PBE predicts that alpha-Ca has a V/N of 42.2 Å3/atom. When Ca (Fm-3m) is measured, the volume is 43.93 Å³/atom (298 K, diffraction).
HSE06 predicts that Fe2P (P-62m) has a V/N of 12.7 Å3/atom. In experiments on Fe2P (P-62m), the volume is 11.46 Å³/atom (295 K, diffraction).
SCAN gives spinel CdIn2S4 a V/N of 23.1 Å3/atom. Experimentally, CdIn2S4 (Fd-3m) has a volume of 22.48 Å³/atom (diffraction).
HSE06 predicts that D024 HfPd3 has a V/N of 15.8 Å3/atom. Measurements on it find a volume of 15.57 Å³/atom (diffraction).
HSEsol gives PbVO2(SeO3)F (Pbca) a V/N of 14.1 Å3/atom. In the lab, it shows a volume of 14.46 Å³/atom (293 K, diffraction).
vdW-DF-cx gives α-VIr (Cmmm) a V/N of 13.4 Å3/atom. In experiments on VIr (Cmmm), the volume is 13.67 Å³/atom (diffraction).
r²SCAN+rVV10 predicts that Y2Fe14B (P4_2/mnm) has a V/N of 13.3 Å3/atom. As measured, it has a volume of 13.54 Å³/atom (diffraction).
rVV10 gives szomolnokite (FeSO4·H2O) (C2/c) a V/N of 10.2 Å3/atom. In the lab, FeSO4·H2O (C2/c) shows a volume of 10.12 Å³/atom (diffraction).
PBEsol, at 300 K with vibrations, on the crystal relaxed again in that gives sillenite Bi12SiO20 a V/N of 15.7 Å3/atom. Experiment gives Bi12SiO20 (I23) a volume of 15.63 Å³/atom (diffraction).
r²SCAN0 gives D022 VNi3 a V/N of 10.9 Å3/atom. Measurements on it find a volume of 11.14 Å³/atom (diffraction).
r²SCAN0 gives alpha-GeSe a V/N of 24.6 Å3/atom. Experiment gives it a volume of 22.57 Å³/atom (diffraction).
rev-vdW-DF2 predicts that calcite-type GaBO3 (R-3c) has a V/N of 8.8 Å3/atom. Measurements on it find a volume of 8.53 Å³/atom (100 K, diffraction).
PBE gives hexagonal Laves phase LaOs2 a V/N of 19.4 Å3/atom. As measured, LaOs2 (Fd-3m) has a volume of 19.29 Å³/atom (diffraction).
PBEsol predicts that ScSI (Pmmn) has a V/N of 29.4 Å3/atom.
PBE predicts that alamosite (PbSiO3) has a V/N of 15.7 Å3/atom. In experiments on PbSiO3 (P2/c), the volume is 14.79 Å³/atom (diffraction).
PBEsol gives seligmannite (PbCuAsS3) a V/N of 21.9 Å3/atom. In experiments on PbCuAsS3 (Pmn21), the volume is 22.49 Å³/atom (diffraction).